DFT results

Compound	Space group	System	expt.	Theory	Remark	Result
LiAlGe2Se4	P21/c	-	-	r2SCAN+D4	-	calculated density 4.35 g/cm^3; energy above the lowest-energy combination of other phases 67 meV atom⁻¹
LaBi8Fe7B16O48	P-1	-	-	a learned potential, on a structure that the potential relaxed and DFT didn't	-	equilibrium volume V_0 from ML force field relaxation only (no DFT relaxation) 10.92 Å^3/atom; ΔE_f with both energy and relaxation from an ML potential instead of DFT -2.164 eV/atom; machine-learned force field energy above the hull of competing phases (MLFF-optimised geometry, not optimised by DFT) 38 meV atom⁻¹
BaSO4	Pnma	(101) surface	-	r2SCAN	-	surface energy γ 0.53 J m⁻²
Al7Ta16NbO48	Cmmm	-	-	r2SCAN	-	E_f -3.03 eV/atom
BaSn2P2	R-3m	-	-	r2SCAN+rVV10	-	magnetization M 0.00 μB/atom
CsVO2	P212121	-	-	r2SCAN+U	-	E_f -2.13 eV/atom
Cu2ThSe3	Cmcm	-	-	r2SCAN	-	E_f -1.05 eV/atom
CsAgHfSe2S	P21/m	-	-	DD-RSH-CAM with spin-orbit coupling	-	calculated VBM–CBM gap 1.71 eV
ZrTaPd6	P63/mmc	-	-	r2SCAN	-	mean atomic volume 15.6 Å^3/atom
SrTaN2	R-3m	-	-	r2SCAN	-	calculated density 9.35 g/cm^3; energy above the lowest-energy combination of other phases 144 meV atom⁻¹; cohesive energy (E_coh) 6.05 eV/atom; density of states at the Fermi energy 0.34 per eV per atom
NdZnAsO	P63mc	-	NdZnAsO (P4/nmm): band gap = 1.9 eV (optical)	r2SCAN	4f levels left out	calculated VBM–CBM gap 1.40 eV
Lu5Co6Ni5	Imm2	-	-	r2SCAN	-	mean atomic volume 14.4 Å^3/atom
HgMn4In2Te4O24	P-1	-	-	r2SCAN+U	-	E_f -1.46 eV/atom
Tl11CuPa4F32(1 1 0)	Pm	-	-	r2SCAN	-	surface energy γ 0.16 J m⁻²
AcInTe	P4/nmm	-	-	PBEsol	-	mean atomic volume 32.4 Å^3/atom
BaPdO3	P63/mmc	-	-	r2SCAN	-	E_f -1.58 eV/atom
K2CaF4	I4/mmm	-	-	r2SCAN	-	mean atomic volume 18.4 Å^3/atom
MoNiP6(1 0 0)	C2/m	-	-	r2SCAN	-	surface energy γ 0.66 J m⁻²
cesium hydrogen selenide	P21/m	-	-	HSE06	-	mean atomic volume 35.3 Å^3/atom
SrSnTe2	Pmn21	-	-	HSE06	-	calculated VBM–CBM gap 1.18 eV
Ni7Ga2O10	P-1	-	-	r2SCAN+U	-	calculated minimum direct band gap 3.04 eV
tin diselenide	Pca21	-	-	r2SCAN+rVV10	-	compression modulus 19 GPa
Al3PSe3	Cmc21	-	-	HSE06	-	calculated VBM–CBM gap 2.60 eV
TmMg2SbN4	P2/c	-	-	r2SCAN+rVV10	-	compression modulus 177 GPa
Sr3ZrGe2O9	P-3m1	-	-	r2SCAN	-	compression modulus 180 GPa
Bi2MgO4	P42/mbc	-	-	r2SCAN	-	calculated density 7.43 g/cm^3; energy above the lowest-energy combination of other phases 10 meV atom⁻¹; cohesive energy (E_coh) 4.28 eV/atom
Cs5Na4Te4	I4/mmm	-	-	r2SCAN+rVV10	-	mean atomic volume 43.4 Å^3/atom
YAlSiTe	P-3m1	-	-	r2SCAN+rVV10	-	mean atomic volume 26.0 Å^3/atom
RbSbS3	Pca21	-	-	HSE06	-	calculated minimum direct band gap 2.72 eV; calculated fundamental gap including spin–orbit effects 2.61 eV
titanyl sulfate(1 0 1)	Pnma	-	-	r2SCAN	-	surface energy γ 0.42 J m⁻²
Zn9O8(OH)F	Pnma	-	-	HSE06+D3	-	magnetization M 0.00 μB/atom
Mn4VS5	I4/m	Va_V⁰ defect, V-rich	-	r2SCAN+rVV10	-	energy of formation 2.13 eV